SnGeSTe (#160), [1-100], [0001] shear strain component = +1.12% by optB88-vdW → electron band mass 0.23 m_e
HfSn3S8 (#65), under 1.5 GPa by DFT (r2SCAN) → volume 22.4 Å³ per atom
NiCuSn2 (#164) by DFT-PBEsol → density of states N(E) averaged over approximately E_F ± 0.4 eV 0.395 states/eV per atom
divanadium nitride (#166), with the lattice vectors of Mo2N by DFT-PBE → density of states N(E) averaged over approximately E_F ± 0.2 eV 1.060 states/eV per atom, mean Fermi velocity ⟨v_F⟩ 2.411 10⁵ m/s
hexagonal boron nitride, +0.8% [11-20] uniaxial strain by rev-vdW-DF2 → volume 9.0 Å³ per atom [measured: unstrained BN (P63/mmc): volume 9.04 Å³/atom (diffraction)]
Sn5MgO6 (P4mm), -0.8% biaxial strain in the (001) plane by DFT (LDA) (remark: doubtful: the gap is so narrow that the bands may be inverted) → electron band mass 0.33 m_e
Fe2Ni5 (#12), biaxially strained by +3% in the (001) plane by MEAM (force field) → volume 11.7 Å³ per atom
W2MoPd3Si3 (I4mm), on the lattice of W2MoGe3Si3 by DFT-PBEsol → calculated VBM–CBM gap 0.00 eV
Cs4LiAgV2O8 (#8), +1.5% [100] uniaxial strain by DFT-PBEsol → cell length a 12.55 Å, cell parameter along the b axis 5.992 Å, unit cell dimension c 8.263 Å, ρ 4.683 g/cm^3, ⟨d_NN⟩ 2.083 Å, shortest Li nearest-neighbour distance 1.934 Å
β-MoSi2 (P6222) by DFT-PBEsol → bulk modulus B 222 GPa [measured: MoSi2 (I4/mmm): bulk modulus 210 GPa]
Ba2ZrTiO6 (#225), -0.5% [110] uniaxial strain by DFT (LDA) → electron band mass 0.57 m_e
RbK5Cl6 (#12), +2.25% biaxial strain parallel to (100), zero out-of-plane strain by DFT-PBEsol → ⟨d_NN⟩ 3.157 Å, shortest Cl nearest-neighbour distance 3.133 Å, distance from Cl to its farthest first-shell neighbor 3.262 Å